formula, space group, expt., theory, cell volume per atom [A^3/atom]
K2Sn2O3, I213, K2Sn2O3 (R-3m): volume = 21.28 Å³/atom (diffraction), r2SCAN, 20.9